With r2SCAN+rVV10, we obtain for germanium-site bismuth (Bi_Ge) in GeF2 (#19) (1-in-8 replacement) an a of 4.743 Å, a b of 5.099 Å, a unit-cell edge length c of 7.862 Å, a mean distance between the dopant and its 2 nearest neighbours of 2.381 Å and a per-atom volume change ΔV/V0 of 2.657 %.
Calculations on AlGaSc2N4 (#1) with DFT-r2SCAN yield an a of 3.066 Å, a b of 5.308 Å, a unit-cell edge length c of 5.330 Å, a D_calc of 4.917 g/cm3, a mean distance to the closest neighbouring atom of 2.110 Å and an avg. distance from Al to its 6 NNs of 2.109 Å.
With DFT-r2SCAN, we obtain for Ag3AsSe4 (#31) an a of 8.082 Å, a b of 7.425 Å and a unit-cell edge length c of 6.749 Å.
With DFT-PBEsol, we obtain for AlPdFeHf (#119) an a of 4.359 Å and a unit-cell edge length c of 6.207 Å.
Calculations on phosphorus-site silicon (Si_P) in GaBaP2O8 (#12) (1-in-6 replacement) with DFT-r2SCAN yield an a of 8.120 Å, a b of 5.190 Å, a unit-cell edge length c of 7.781 Å, a mean distance between the dopant and its 4 nearest neighbours of 1.619 Å and a per-atom volume change ΔV/V0 of 0.559 %.
Calculations on cadmium-site lutetium (Lu_Cd) in NaCl-type CdS (x_Lu = 12.5%) with DFT-r2SCAN yield an a of 5.482 Å, a mean distance between the dopant and its 6 nearest neighbours of 2.720 Å and a per-atom volume change ΔV/V0 of 1.598 %.
Calculations on SnRb2As2 (#72) with DFT-r2SCAN yield an a of 7.502 Å, a b of 14.13 Å and a unit-cell edge length c of 6.958 Å. In experiments on SnRb2As2 (Ibam), a = 7.454, b = 13.974, c = 6.942 Å (diffraction, on the paper's own axes).
With DFT-r2SCAN, we obtain for Sb3Te2 (R-3m) an a of 4.225 Å, a unit-cell edge length c of 31.42 Å, a D_calc of 6.364 g/cm3, a mean distance to the closest neighbouring atom of 2.994 Å and a minimum nearest-neighbour distance of 2.902 Å.
Calculations on Ti2WHfO8 (#21) with DFT-r2SCAN yield an a of 5.536 Å, a b of 9.807 Å and a unit-cell edge length c of 5.527 Å.
With DFT-r2SCAN, we obtain for In3Ti9O2 (#164) an a of 5.884 Å and a unit-cell edge length c of 7.258 Å.
Calculations on Ti5C3P2 (#166) with DFT-r2SCAN yield an a of 3.173 Å and a unit-cell edge length c of 41.61 Å.
With DFT-r2SCAN, we obtain for RhHf5Sb2 (#140) an a of 10.94 Å, a unit-cell edge length c of 5.562 Å, a D_calc of 12.37 g/cm3, a mean distance to the closest neighbouring atom of 2.815 Å and a minimum nearest-neighbour distance of 2.781 Å.